DFT results

| Crystal | Symmetry | Case | Method | Remark | Computed energy band gap [eV] | measured |
|---|---|---|---|---|---|---|
| tetragonal ordered In₀.₆Ga₀.₄P₀.₈As₀.₂ | No. 119 | at a pressure of 6 GPa | hybrid DFT (HSE06) | - | 1.87 | - |
| monoclinic CF₄ | No. 15 | at a pressure of 8 GPa | r²SCAN+D3(BJ) | - | 11.45 | - |
| orthorhombic GaIn₅P₅As | No. 25 | - | hybrid DFT (HSE06) | - | 1.25 | - |
| ZnGaAlS4 | I-4 | - | PBEsol+D3(BJ) | - | 2.81 | - |
| rhombohedral ordered Ge₀.₅Si₀.₅C | No. 160 | - | hybrid DFT (HSE06) | - | 1.12 | - |
| trigonal NiRu₇W₂ | No. 156 | - | DFT (LDA) | - | 0.00 | - |
| GaSH | P1 | - | evGW@r²SCAN | - | 4.09 | - |
| orthorhombic Sn₂Cu₅Au | No. 25 | - | TPSS | - | 0.00 | - |
| tetragonal Zn₂Pt₃Hf | No. 123 | - | DFT-PBEsol | - | 0.00 | - |
| rhombohedral Ir₂Sc₄Cd | No. 166 | - | optB86b-vdW | - | 0.00 | - |
| SrTiV2O8 | P-3m1 | - | HSEsol | - | 3.67 | - |
| FeCoPtNi | Pmmm | - | WC | - | 0.00 | - |
| ScTiCo2 | P4/mmm | - | hybrid DFT (HSE06) | doubtful | 0.00 | - |
| hexagonal AuYO₂ | No. 194 | ε_biax = +1% in the (0001) plane, all other strains zero | HSE06@PBE | - | 3.46 | - |
| La5YSe4 | I4/m | - | SG4 | - | 0.00 | - |
| orthorhombic ZrCaO₃ | No. 38 | at the lattice parameters of PbZrO₃ | AM05 | - | 3.56 | - |
| orthorhombic SnZnS | No. 63 | at a pressure of 1 GPa | rev-vdW-DF2 | - | 0.00 | - |
| monoclinic MgGe₂I₆ | No. 12 | - | hybrid DFT (HSE06) | - | 2.92 | - |
| monoclinic SnMgS₃ | No. 15 | - | SCAN | - | 1.43 | - |
| orthorhombic ordered Cd₀.₅Zn₀.₅Se | No. 33 | - | DFT (r2SCAN) | - | 1.42 | Cd0.5Zn0.5Se (alloy, F-43m): band gap = 2.1 eV (experimental value quoted from Adachi's 2009 compilation) |
| triclinic GaB₄As₃PSb | No. 1 | at a pressure of 12 GPa | hybrid DFT (HSE06) | - | 1.44 | - |
| rhombohedral InZnAsSe | No. 160 | +4.5% (0001) biaxial strain | HSEsol | - | 0.71 | - |
| tetragonal ZrBa₂S₂Te₂ | No. 139 | uniaxial strain ∥ [001]: +3% | DFT (LDA) | - | 0.00 | - |
| monoclinic TiNaSe₄ | No. 14 | +2% (010) biaxial strain | DFT-PBEsol | - | 0.90 | - |
| Ba3ZnO4 | Amm2 | - | hybrid DFT (HSE06) | - | 2.83 | - |
| PbSrInSbO6 | F-43m | on the lattice of PbSrBiSbO6 | CAM-B3LYP | - | 4.82 | - |
| tetragonal Pd₂NpSi₂ | No. 139 | ε_biax = +3.6% in the (110) plane, all other strains zero | DFT (LDA) | not the ground state | 0.00 | - |
| orthorhombic PbCdLi₂O₄ | No. 65 | - | DFT-PBEsol | doubtful: the gap is so narrow that the bands may be crossed or inverted | 0.13 | - |
| tetragonal Ni₅Hf₄Y | No. 123 | - | DFT (LDA) | - | 0.00 | - |
| Mg5ZnS2Te4 | P3m1 | - | DFT-PBEsol | - | 1.54 | - |
| tetragonal RuCuCe₂Si₂ | No. 115 | +0.75% (001) biaxial strain | DFT (r2SCAN) | - | 0.00 | - |
| rhombohedral TiNiO₃ | No. 155 | -1.5% (0001) biaxial strain | hybrid DFT (HSE06) | not the ground state | 2.94 | - |